BeCdSeTe (Pmm2), +1.5% biaxial strain parallel to (100) | DFT (PBEsol) | cell volume per atom 25.2 A^3/atom
L12 AlCu3 (Pm-3m), at 3 GPa | r2SCAN meta-GGA | cell volume per atom 11.9 A^3/atom
TiPtSi (F-43m) | r2SCAN meta-GGA | cell volume per atom 16.9 A^3/atom
Ba2SeTe (R-3m) | DFT-LDA | cell volume per atom 37.4 A^3/atom
LaRhP (P63/mmc) | r2SCAN meta-GGA | cell volume per atom 20.6 A^3/atom
ZrSn7O16 (P1) | DFT (PBEsol) (remark: doubtful: the cell isn't fully relaxed) | cell volume per atom 11.0 A^3/atom
Mg3Hf3NiPd5 (Cmm2), under an applied pressure of 16 GPa | PET-MAD-S 1.6 (machine-learned potential) | cell volume per atom 15.1 A^3/atom
TaNb2Au6In3 (Cmmm) | BEEF-vdW | cell volume per atom 19.4 A^3/atom
Ti2Rh (I4/mmm) | mBEEF | cell volume per atom 15.1 A^3/atom
InAl2N3 (P3m1) | SevenNet-l3i5 (machine-learned potential) | cell volume per atom 12.3 A^3/atom
ordered Ru2ZnSn0.5Ge0.5 (P4/mmm) | r2SCAN meta-GGA | cell volume per atom 14.1 A^3/atom
YAuAgGa (Imm2) | HISS | cell volume per atom 19.6 A^3/atom
Cs2TlInCl4 (P2/m) | DFT (PBEsol) | cell volume per atom 35.9 A^3/atom
In3AlN3P (P3m1) | r2SCAN meta-GGA | cell volume per atom 16.4 A^3/atom
GeSiC (P3m1), under an applied pressure of 12 GPa | HSE12s | cell volume per atom 12.8 A^3/atom
Y2PTe (C2/m) | vdW-DF3-opt1 | cell volume per atom 25.2 A^3/atom
AuAgF6 (P312) | r2SCAN meta-GGA | cell volume per atom 14.7 A^3/atom
MoPtO4 (I41md) | r2SCAN meta-GGA | cell volume per atom 11.2 A^3/atom
nickel monoaluminide (Amm2) | HSE06 hybrid DFT | cell volume per atom 13.7 A^3/atom [experiment: NiAl (Pm-3m): volume = 11.96 Å³/atom (diffraction)]
In6NP2As3 (P3m1), -1% biaxial strain parallel to (0001) | GFN1-xTB (tight binding) | cell volume per atom 25.1 A^3/atom
LaZnAl3 (I-4m2) | HSE06 hybrid DFT | cell volume per atom 20.8 A^3/atom
Mo2Rh (I4/mmm) | DFT-LDA | cell volume per atom 14.5 A^3/atom
ordered LiIn0.5Al0.5Se1.5S0.5 (P1) | r2SCAN meta-GGA | cell volume per atom 23.8 A^3/atom
yttrium orthoaluminate (Pnma), under an applied pressure of 3 GPa | BEEF-vdW | cell volume per atom 10.3 A^3/atom [experiment: YAlO3 (P63/mmc) at ambient pressure: volume = 12.34 Å³/atom (diffraction)]